First-principles data

r2SCAN+D3 run on huntite-type GdFe3(BO3)4 finished: formation enthalpy = -2.42 eV atom⁻¹
DFT (LDA) run on Fe2As (P4/nmm) finished: B_0 = 196 GPa [measured: bulk modulus = 168.6 GPa (high-pressure synchrotron X-ray diffraction)]
DFT-PBE run on RbInS2 (C2/c) finished: lattice parameter along the a axis = 11.314 Å, cell length b = 11.314 Å, c = 15.860 Å, angle between the a and c axes = 100.30 degrees [measured: a = 11.065, b = 11.064, c = 15.58 Å (single crystal, 153 K, single-crystal X-ray diffraction, on the paper's own axes)]
DFT-r2SCAN run on Cr2GaC (P63/mmc) finished: lattice parameter along the a axis = 2.963 Å, c = 12.474 Å [measured: a = 2.898, c = 12.651 Å (Cr2AlC type)]